Simulation summary

Compound & Symmetry & System & Theory & Remark & Result & experiment \\
\hline
monoclinic indium gallium aluminum nitride (InGaAl₄N₆) & Cm & neutral aluminum vacancy defect (Vac_Al) (site 3 of 4), 24-atom cell & PBE0+D3(BJ)-ATM & doubtful: the moment doesn't fit the electron count, so bands are partly filled on this k-mesh & calculated widest band gap in the vicinity of the Fermi level 1.200 eV; calculated energy gap between occupied and unoccupied states 0.000 eV; total spin moment ms of the cell 2 μ_B; highest spin moment of any atom 0.595 μ_B & - \\
1T-SnSSe & - & neutral interstitial fluorine atom (Fᵢ), 27-atom cell & PBE+D3(BJ) & - & calculated widest band gap in the vicinity of the Fermi level 0.279 eV; calculated energy gap between occupied and unoccupied states 0.000 eV & SnSSe (alloy, P-3m1): band gap = 1.59 eV (nanostructure, diffuse reflectance) \\
trigonal titanium tin selenide (TiSn₂Se₆) & P3̄m1 & - & PBE+U+D3(BJ) & - & calculated widest band gap in the vicinity of the Fermi level 0.261 eV; calculated energy gap between occupied and unoccupied states 0.261 eV & - \\
orthorhombic potassium niobium oxide (KNbO₃) & Amm2 & - & optB88-vdW & - & calculated widest band gap in the vicinity of the Fermi level 2.207 eV; calculated energy gap between occupied and unoccupied states 2.207 eV & - \\
YScInN3 & Imm2 & neutral Sc-on-Y antisite, 30-atom cell & PBEsol & - & calculated widest band gap in the vicinity of the Fermi level 1.114 eV; calculated energy gap between occupied and unoccupied states 1.114 eV & - \\
Li2In2SeS3 & C2 & - & r2SCAN & - & calculated widest band gap in the vicinity of the Fermi level 2.500 eV; calculated energy gap between occupied and unoccupied states 2.500 eV & - \\
rhombohedral PbSiC₂ & R3m & bismuth-on-lead substitution (Bi_Pb), under -1% of biaxial strain in the (0001) plane (on the ordered crystal's own axes), 1 in 7 & PBE & - & calculated widest band gap in the vicinity of the Fermi level 0.279 eV; calculated energy gap between occupied and unoccupied states 0.000 eV & - \\
monoclinic ordered Sn₀.₁₂₅Si₀.₃₇₅Ge₀.₅ & C2 & antimony-on-silicon substitution (Sb_Si) (site 3 of 3), 1 in 12 & PBE & - & calculated widest band gap in the vicinity of the Fermi level 0.377 eV; calculated energy gap between occupied and unoccupied states 0.000 eV & - \\
trigonal magnesium zinc oxide (MgZn₂O₃) & P3m1 & copper-on-zinc substitution (Cu_Zn) (site 1 of 2), 1 in 8 & r2SCAN & - & calculated widest band gap in the vicinity of the Fermi level 0.778 eV; calculated energy gap between occupied and unoccupied states 0.000 eV & MgZn2O3 (alloy, P63mc): band gap = 3.99 eV (film, optical transmission) \\
monoclinic Ga₃Al₂As₄Sb & Cm & - & HSE06 & - & calculated widest band gap in the vicinity of the Fermi level 0.447 eV; calculated energy gap between occupied and unoccupied states 0.447 eV & - \\
monoclinic ZnSiO₃ & C2/m & neutral silicon vacancy defect (Vac_Si), 30-atom cell & PBEsol & - & calculated widest band gap in the vicinity of the Fermi level 2.402 eV; calculated energy gap between occupied and unoccupied states 0.000 eV & - \\
trigonal barium strontium niobium oxide (Ba₃SrNb₂O₉) & P3̄m1 & calcium-on-barium substitution (Ca_Ba) (12-fold site), 1 in 6 & HSE06 & - & calculated widest band gap in the vicinity of the Fermi level 4.385 eV; calculated energy gap between occupied and unoccupied states 4.385 eV & - \\
rhombohedral gallium aluminum oxide (GaAlO₃) & R32 & - & HSE06@PBE & - & calculated widest band gap in the vicinity of the Fermi level 5.470 eV; calculated energy gap between occupied and unoccupied states 5.470 eV & GaAlO3 (alloy, R-3c): band gap = 6.45 eV (film, XPS energy-loss onset) \\
aluminum nitride (AlN) & - & under -1.5% of biaxial strain in the (0001) plane & HSE06 & - & calculated widest band gap in the vicinity of the Fermi level 5.733 eV; calculated energy gap between occupied and unoccupied states 5.733 eV & unstrained AlN (2H, P63mc): band gap = 6.2 eV (300 K) \\
tetragonal ordered ZnTe₀.₅Se₀.₅ & P4̄m2 & - & PBEsol & - & calculated widest band gap in the vicinity of the Fermi level 0.919 eV; calculated energy gap between occupied and unoccupied states 0.919 eV & ZnTe0.5Se0.5 (alloy, F-43m): band gap = 2.12 eV \\
rhombohedral gallium sulfide (GaS) & R3̄m & neutral sulfur vacancy defect (Vac_S), 28-atom cell & PBE+D3(BJ) & - & calculated widest band gap in the vicinity of the Fermi level 0.883 eV; calculated energy gap between occupied and unoccupied states 0.883 eV & GaS (3-layer polytype, R-3m): band gap = 2.55 eV (film, room-temperature photoluminescence) \\
monoclinic ordered Ga₁.₅Al₀.₅O₃ & Cm & neutral oxygen vacancy defect (Vac_O) (site 4 of 6), 30-atom cell & vdW-DF-cx & - & calculated widest band gap in the vicinity of the Fermi level 2.304 eV; calculated energy gap between occupied and unoccupied states 2.304 eV & Ga1.5Al0.5O3 (alloy, monoclinic beta, C2/m): band gap = 5.15 eV (film, XPS energy loss onset) \\
MgCd5Se3Te3 & P3m1 & - & HSE06@PBE & - & calculated widest band gap in the vicinity of the Fermi level 1.052 eV; calculated energy gap between occupied and unoccupied states 1.052 eV & - \\
trigonal ordered WS₀.₅Se₁.₅ & P3m1 & neutral sulfur-on-tungsten antisite (S_W) (next to 6 Se), 24-atom cell & GFN1-xTB (tight binding) & - & calculated widest band gap in the vicinity of the Fermi level 0.265 eV; calculated energy gap between occupied and unoccupied states 0.000 eV & - \\
monoclinic Zn₄SSeTe₂ & Cm & neutral interstitial oxygen atom (Oᵢ), 32-atom cell & HSE06@PBE & - & calculated widest band gap in the vicinity of the Fermi level 1.783 eV; calculated energy gap between occupied and unoccupied states 1.783 eV & - \\
orthorhombic In₂GaPAs₂ & Imm2 & titanium-on-indium substitution (Ti_In) (next to 4 As), 1 in 10 & r2SCANh & doubtful: the step to a band edge, which was taken from another method's bands, may not hold here & calculated widest band gap in the vicinity of the Fermi level 0.925 eV; calculated energy gap between occupied and unoccupied states 0.128 eV & - \\
rock-salt PbSe & Fm-3m & neutral O interstitial, 32-atom cell & HSEsol & - & calculated widest band gap in the vicinity of the Fermi level 0.779 eV; calculated energy gap between occupied and unoccupied states 0.779 eV & undoped PbSe (rocksalt, Fm-3m): band gap = 0.18 eV (82 K, optical absorption) \\
rhombohedral Al₄P₂AsSb & R3m & - & r2SCAN & - & calculated widest band gap in the vicinity of the Fermi level 0.534 eV; calculated energy gap between occupied and unoccupied states 0.534 eV & - \\
MgHgSeTe & R3m & - & HSE06@PBE & - & calculated widest band gap in the vicinity of the Fermi level 1.130 eV; calculated energy gap between occupied and unoccupied states 1.130 eV & - \\